DFT results

Br1 O1 Ti1 (Pmmn, no. 59) by BLYP (remark: it relaxed far from the starting structure; in its own antiferromagnetic order) → net magnetic moment μ 0.00 μB/atom
Cu1 Hg1 O6 Se2 (P21/c, no. 14) by vdW-DF2 (remark: in its own antiferromagnetic order) → net magnetic moment μ 0.00 μB/atom
1T-CrTe2 (P-3m1) by r2SCAN meta-GGA → net magnetic moment μ 0.85 μB/atom [expt.: saturation moment per atom = 0.5667 μB]
huntite-type GdFe3(BO3)4 by vdW-DF-cx (remark: in its own antiferromagnetic order) → net magnetic moment μ 0.00 μB/atom
perovskite KNiF3 by rVV10 (remark: in its own antiferromagnetic order) → net magnetic moment μ 0.00 μB/atom
Mn3 S12 Sb4 Sm2 (C2/m, no. 12) by SCAN (remark: in its own antiferromagnetic order; 4f moments left out) → net magnetic moment μ 0.00 μB/atom
TaFe2 (P63/mmc) by BEEF-vdW → net magnetic moment μ 0.35 μB/atom
cubic perovskite BaIrO3 by optB86b-vdW → net magnetic moment μ 0.00 μB/atom [expt.: BaIrO3 (9R, C2/m): saturation moment per atom = 0.006 μB (single crystal, weak ferromagnetism, approximate, below Tc)]
Heusler Co2MnSn by AM05 → net magnetic moment μ 1.25 μB/atom [expt.: saturation moment per atom = 1.27 μB]
Na7Co2O6 (C2/c) by r2SCAN+D4 (remark: in its own antiferromagnetic order) → net magnetic moment μ 0.00 μB/atom
Al2 Fe3 Si4 (Cmcm, no. 63) by revPBE+D3 → net magnetic moment μ 0.00 μB/atom
orthorhombic Co2Si by r2SCAN+rVV10 → net magnetic moment μ 0.50 μB/atom
WCl4 (C2/m) by r2SCANh → net magnetic moment μ 0.00 μB/atom
ZrAu2 (I4/mmm) by DFT-LDA → net magnetic moment μ 0.00 μB/atom
C-type Gd2O3 by BEEF-vdW → net magnetic moment μ 0.00 μB/atom
L12 CoPt3 by DFT (PBEsol) → net magnetic moment μ 0.69 μB/atom [expt.: saturation moment per atom = 0.61 μB]